Calculations on SnSi$_{6}$C$_{7}$ (#160) with GGA-PBE yield a hole effective mass (harmonic mean over directions) of 0.619 m₀.

When unstrained GaP (zincblende, F-43m) is measured, the electron mass is 0.35 m_e. With PW91, we obtain for wurtzite gallium monophosphide (#186) (+1% uniaxial strain along [1-100]) an average electron effective mass of 0.18 m₀.

With GGA-PBE, we obtain for ZrSi$_{5}$C$_{6}$ (#156) a hole effective mass (harmonic mean over directions) of 0.856 m₀.

Calculations on a 2D slab of GaSe (gallium monoselenide) with PW91 yield an average electron effective mass of 0.16 m₀.

Calculations on Ca$_{3}$NCl$_{3}$ (#221) (at 1 GPa) with GGA-PBEsol yield a computed min. direct gap of 1.353 eV.

Calculations on NbKS$_{3}$ (#160) with r²SCAN yield a mass density of 3.175 g/cm³, an average nearest-neighbor distance of 2.498 Å, a length of lattice vector a of 6.897 Å, a length of lattice vector c of 8.691 Å and an avg. 1NN shell distance (S site) of 2.265 Å.

Calculations on rutile tungsten(IV) oxide (on the lattice of IrO2) with LDA yield a DOS near E$_{F}$ (about ±0.2 eV) of 0.869 states/eV per atom.

With GGA-PBE, we obtain for Pb$_{4}$CuSe$_{4}$S$_{4}$ (#160) a length of lattice vector a of 8.018 Å, a length of lattice vector c of 19.36 Å, a mass density of 6.177 g/cm³ and an average nearest-neighbor distance of 2.594 Å.

Calculations on HfNbO₄ (No. 119) with LAK yield a DOS near E$_{F}$ (about ±0.2 eV) of 0.647 states/eV per atom.

In experiments on AlN (P63mc) at ambient pressure, the volume is 10.43 Å³/atom (diffraction). With rev-vdW-DF2, we obtain for AlN (aluminium nitride) (#194) (at 2 GPa) an average volume per atom of 14 Å³/atom.

Calculations on Ge$_{3}$Si (#115) with r²SCAN yield a Debye temperature Θ$_{D}$ from the average sound velocity of 418.4 K.

With GGA-PBE, we obtain for AgYSb$_{2}$ (#129) an average volume per atom of 25 Å³/atom.

Calculations on AuBi3 (P4/mmm) with GGA-PBEsol yield a mass density of 11.37 g/cm³, an average nearest-neighbor distance of 2.861 Å, a length of lattice vector a of 3.166 Å, a length of lattice vector c of 12.01 Å and a minimum Au–neighbor distance d$_{min}$ of 2.760 Å.

With PBE0@PBE, we obtain for AlBN$_{2}$ (#160) a computed min. direct gap of 5.995 eV.

With r²SCAN, we obtain for FePt (#166) (-2% biaxial strain in the (0001) plane) (remark: not the ground state; doubtful: it includes the strain energy of another functional's geometry) an E(ε) − E(0) of 46.78 meV/atom.

Calculations on SnGeC14 (P-4m2) with SevenNet-l3i5 (machine-learned potential) yield a G$_{VRH}$ of 175.5 GPa, a Hill Young's modulus E$_{H}$ of 426.1 GPa, an elastic constant C$_{11}$ of 494.0 GPa, an elastic constant C$_{12}$ of 57.86 GPa, an elastic constant C$_{13}$ of 177.3 GPa and an elastic constant C$_{33}$ of 427.4 GPa.

With GGA-PBE, we obtain for TaLi$_{7}$O$_{6}$ (#146) (+1.5% biaxial strain in the (0001) plane) a length of lattice vector a of 5.656 Å, a length of lattice vector c of 14.56 Å, a mass density of 4.019 g/cm³, an average nearest-neighbor distance of 1.956 Å, a shortest bond length from Ta to its first coordination sphere of 1.999 Å and a maximum first-shell Ta–neighbour separation r$_{max}$ of 2.054 Å.

Calculations on C15 TiBe$_{2}$ (at 9 GPa) with HSE yield a magnetic moment per atom of 0.4 μB per atom.

Calculations on Zn$_{2}$PH (#187) (on the lattice of Zn2PF) with GGA-PBEsol yield a computed energy gap of 0.0 eV.

Calculations on rhombohedral Sb (R-3m) (-1% biaxial strain in the (0001) plane) with PBE+D3(BJ) yield an E(ε) − E(0) of 2.044 meV/atom and an average in-plane normal stress (+ tensile, − compressive) of -0.999 GPa.

Measurements on BiVO4 (Pbcn) find a volume of 13.51 Å³/atom (diffraction). With GGA-PBE, we obtain for BiVO4 (Cmmm) an average volume per atom of 13 Å³/atom.

Calculations on In$_{2}$AsP (#115) (-2.4% biaxial strain in the (001) plane) with r²SCAN yield an average volume per atom of 26 Å³/atom.

With GGA-PBEsol, we obtain for Hg$_{2}$Au$_{2}$Ca$_{3}$Sr$_{3}$ (#38) (-1% biaxial strain in the (001) plane) an E(ε) − E(0) of 1.259 meV/atom and an average in-plane normal stress (+ tensile, − compressive) of -0.614 GPa.

Calculations on NbTaGe$_{4}$ (#22) with r²SCAN yield a mass density of 9.612 g/cm³, an average nearest-neighbor distance of 2.617 Å, a length of lattice vector a of 4.979 Å, a b lattice parameter of 8.825 Å, a length of lattice vector c of 8.875 Å and a mean bond length between the Ta site and its 10 nearest neighbours of 2.817 Å.

Calculations on SnGeSe$_{2}$ (#36) with SCAN yield an average electron effective mass of 0.22 m₀.

With PW91, we obtain for CuSr$_{2}$B$_{2}$O$_{6}$ (#166) (at 12 GPa) a DOS near E$_{F}$ (about ±0.4 eV) of 0.195 states/eV per atom, a spin polarization around the Fermi energy of -80.93 % and a largest atomic spin magnetic moment of 0.656 Bohr magnetons.

With GGA-PBE, we obtain for AgW (#65) (remark: doubtful) a DOS near E$_{F}$ (about ±0.2 eV) of 0.632 states/eV per atom and a mean magnitude of the group velocity on the Fermi surface of 5.791 10⁵ m/s.

Calculations on IrMn$_{3}$O (#115) with r²SCAN (remark: doubtful: it includes the strain energy of another functional's geometry) yield a ΔE$_{f}$ of -0.8 eV atom⁻¹.

With PBE+D3(BJ), we obtain for WPCl (#187) (at 2 GPa) a change in cell volume of -2.841 %.

As measured, TiAl (P4/mmm) has a density of 3.91 g/cm³. With GGA-PBE, we obtain for TiAl (R-3m) a length of lattice vector a of 2.884 Å, a length of lattice vector c of 14.00 Å, a mass density of 3.698 g/cm³, an average nearest-neighbor distance of 2.867 Å and a minimum Al–neighbor distance d$_{min}$ of 2.867 Å.

Experimentally, TlBiS2 (R-3m) at ambient pressure has a melting point of 740 °C. Calculations on TlBiS$_{2}$ (thallium bismuth disulfide) (#166) (at 1 GPa) with r²SCAN yield a melting temperature T$_{m}$ of 1118 K.

Experimentally, unstrained CuGaSe2 (I-42d) has a volume of 21.76 Å³/atom (293 K, diffraction). Calculations on chalcopyrite CGSe (-1% uniaxial strain along [001]) with GGA-PBEsol yield an average volume per atom of 21 Å³/atom.